Simulation summary

| compound | symmetry | theory | remark | Cr spin magnetic moment ms [μB] | expt. |
|---|---|---|---|---|---|
| 1T-CrTe₂ | - | r²SCAN+D4 | - | 2.96 | - |
| rhombohedral Cr₂O₃ | R3̄c, no. 167 | revPBE+D3 | - | 2.22 | ordered moment 2.76 μB (for Cr, extrapolated to 0 K) |
| CrCl2 | Pnnm | PBE+U | - | 3.45 | ordered moment 3.86 μB (distorted rutile, for Cr) |
| cubic Cr | Im3̄m, no. 229 | DFT-r2SCAN | - | 2.51 | ordered moment 0.6 μB (bcc, for Cr, antiferromagnetic) |
| spinel ZnCr₂S₄ | - | AM05 | - | 2.54 | - |
| AlB2-type CrB2 | P6/mmm | PBE+D3 | - | 1.09 | ordered moment 0.5 μB (hexagonal C32 (AlB2-type), single crystal, for Cr, neutron scattering) |
| monoclinic CrS | C2/c, no. 15 | r²SCAN+D3 | D3 may have made this false | 3.28 | ordered moment 3.4 μB (monoclinic, for Cr, neutron diffraction) |
| rhombohedral Ba₃Cr₂O₈ | R3̄m, no. 166 | DFT-PBEsol | - | 0.70 | - |
| orthorhombic Cr₂SiO₄ | Fddd, no. 70 | r²SCAN+D3 | D3 may have made this false | 2.87 | - |
| monoclinic LiCrGe₂O₆ | P2₁/c, no. 14 | RPBE | - | 2.37 | ordered moment 2.33 μB (monoclinic pyroxene, low-temperature, powder, for Cr, neutron diffraction) |
| orthorhombic CrOCl | Pmmn, no. 59 | r²SCAN+D4 | - | 2.44 | - |
| NaCrSi₂O₆ pyroxene | - | DFT-HSE06 | - | 2.43 | ordered moment 2.3 μB (for Cr) |
| hexagonal CrH | - | OFR2 | - | 0.00 | - |
| Cr5B3 | I4/mcm | r²SCAN+D4 | - | 0.00 | - |
| hexagonal Cr₂GaC | P6₃/mmc, no. 194 | rVV10 | - | 0.60 | - |
| zincochromite (ZnCr₂O₄) | - | DFT-r2SCAN | - | 2.40 | - |